Computed values

trigonal CdMg<sub>5</sub>S<sub>3</sub>Te<sub>3</sub> (P3m1) | PET-OMAD-S (machine-learned potential) | mean atomic volume 28 A^3/atom
trigonal ordered ZnS<sub>0.75</sub>Se<sub>0.25</sub> (P3m1) | PBE | mean atomic volume 21 A^3/atom
rhombohedral S<sub>8</sub>Sn<sub>3</sub>Zr (R-3m), biaxial ε<sub>∥</sub> = +1.5%, (0001) plane | r2SCAN | mean atomic volume 24 A^3/atom
hexagonal zinc telluride (ZnTe) (P6<sub>4</sub>22), biaxial ε<sub>∥</sub> = +0.75%, (0001) plane | PBEsol | mean atomic volume 25 A^3/atom [experiment: unstrained ZnTe (F-43m): volume 28.08 Å³/atom (diffraction)]
trigonal ordered CuIn<sub>0.5</sub>Al<sub>0.5</sub>Se<sub>2</sub> (P-3m1), +0.75% [11-20] uniaxial strain | PBE | mean atomic volume 25 A^3/atom
hexagonal CuPb<sub>3</sub>Zr<sub>5</sub> (P6<sub>3</sub>/mcm), biaxial ε<sub>∥</sub> = +0.5%, (10-10) plane | PBE | mean atomic volume 22 A^3/atom
cubic Laves phase LaAl2 (Fd-3m) | PBEsol | mean atomic volume 22 A^3/atom
Pb4FeRuTa2O12 (I4/mmm), -1% uniaxial strain along [100] | MACE-MPA-0 (machine-learned potential) | mean atomic volume 13 A^3/atom
rhombohedral MoN<sub>2</sub>Zr (R-3m) | PBEsol | mean atomic volume 11 A^3/atom
Na2PdC2 (P-3m1), at 2.5 GPa | PBEsol | mean atomic volume 17 A^3/atom
trigonal AsGa<sub>2</sub>N (P3m1) | PBEsol | mean atomic volume 17 A^3/atom
γ-TiCu (P4/nmm), +2.25% biaxial strain in the (001) plane | PBEsol | mean atomic volume 14 A^3/atom [experiment: unstrained TiCu (P4/nmm): volume 14.22 Å³/atom (diffraction)]